optB88-vdW run on alpha-B (R-3m), (11-20) in-plane biaxial strain of +2.4%, no out-of-plane cell relaxation finished: electron band mass = 0.64 m₀; vs lab value: unstrained B (β-rhombohedral, R-3m): electron mass = 4.5 m_e
HSE06+D3(BJ) run on Mo2S4Se2V (P3m1) finished: maximum atom-resolved spin moment = 1.234 μB
HSE12 run on Ca2LaPt2PdGa3 (Amm2) finished: N(E) within ~0.2 eV of E_F = 0.394 states/eV per atom
GFN1-xTB (tight binding) run on NiAs-type AlAs, (0001)-plane biaxial strain: +2% (remark: doubtful: it relaxed to a cell whose proportions differ from the given one's by over 8%) finished: atomic volume = 17.2 Å^3/atom; vs lab value: unstrained AlAs (F-43m): volume = 22.67 Å³/atom (diffraction)
r2SCAN+D3(BJ)-ATM+SOC run on Ti3Mo4 (I4/mmm) finished: N(E) within ~0.2 eV of E_F = 0.997 states/eV per atom
r²SCAN run on scheelite-type BaO4W, (001)-plane biaxial strain: -2.25% finished: unit-cell parameter a = 5.526 Å, cell length c = 12.97 Å, D_calc = 6.460 g/cm^3, avg. NN distance r_NN = 1.947 Å, minimum distance from W to its nearest neighbors = 1.791 Å, first-shell W bond distance (max.) = 1.791 Å; vs lab value: unstrained BaO4W (I41/a): a = 5.61, c = 12.71 Å; unstrained BaO4W (tetragonal, I41/a): density = 6.35 g/cm³
LDA run on CaN2Ti (I-42d) finished: hole conductivity effective mass (directional harmonic mean) = 1.010 m₀
GGA-PBEsol run on Mn3Sc2Ta (P4/mmm) (remark: doubtful) finished: maximum atom-resolved spin moment = 2.255 μB
GGA-PBEsol run on FePbSn (Ima2), opposite spins on successive (001) layers finished: N(E) within ~0.4 eV of E_F = 0.586 states/eV per atom, maximum atom-resolved spin moment = 2.029 μB, E − E_FM (reference started ferromagnetic) = -33.52 meV per Fe atom
GGA-PBEsol run on HgMg5S4Se2 (P3m1) finished: atomic volume = 24.2 Å^3/atom
GGA-PBEsol run on Al2CoFe (I4/mmm) finished: atomic volume = 11.3 Å^3/atom
r2SCAN+D3(BJ) run on C4Br4S3 (P-1), at 3 GPa finished: hole conductivity effective mass (directional harmonic mean) = 2.563 m₀
r2SCAN+rVV10 run on Co3NiGe4 (C2/m) finished: atomic volume = 12.9 Å^3/atom
HSEsol run on Cs4RbCuO2Se (P4/mmm) finished: calculated bandgap energy = 1.99 eV
GGA-PBEsol run on Pd4Cd3Al (I4/mmm) finished: formation energy per atom = -0.53 eV per atom
HSE run on In2Mg3Pt2 (R-3m) finished: elastic stiffness constant C33 = 148.3 GPa, elastic stiffness constant C44 = 24.26 GPa, ν_VRH = 0.365, isotropic aggregate V_P = 3.908 km s⁻¹, transverse elastic wave velocity in the polycrystal = 1.802 km s⁻¹, Debye temperature Θ_D from the average sound velocity = 225.9 K
GGA-PBEsol run on Y5Cu4Ga (P4/mmm) finished: atomic volume = 20.5 Å^3/atom
r²SCAN run on Si3Sn4 (R3m), (0001) in-plane biaxial strain of +2%, no out-of-plane cell relaxation finished: N(E) within ~0.4 eV of E_F = 0.075 states/eV per atom, E(ε) − E(0) = 9.182 meV per atom, average in-plane normal stress (+ tensile, − compressive) = 2.506 GPa
PET-OMAD-S (machine-learned potential) run on AlCu5Ru (R3m) finished: Hill-averaged shear modulus G_H = 57.05 GPa, Hill-averaged Young's modulus = 153.2 GPa, elastic stiffness constant C11 = 253.6 GPa, elastic stiffness constant C12 = 137.8 GPa, elastic stiffness constant C13 = 100.3 GPa, elastic stiffness constant C33 = 274.1 GPa
GGA-PBEsol run on ordered Sb2.5P3As0.5Ga (R3m), cell parameters taken from In5Ga2P6As finished: N(E) within ~0.4 eV of E_F = 0.382 states/eV per atom
BEEF-vdW run on Co2Ga2Se5 (P-3m1) finished: calculated bandgap energy = 0.00 eV
r²SCAN run on NbPt6Zn (P4/mmm) finished: N(E) within ~0.2 eV of E_F = 0.490 states/eV per atom
LDA run on BaRh2Sn (P63/mmc) finished: N(E) within ~0.2 eV of E_F = 0.699 states/eV per atom
HSE run on IrSb (P63mc) (remark: doubtful: it includes the strain energy of another functional's geometry) finished: formation energy per atom = 0.20 eV per atom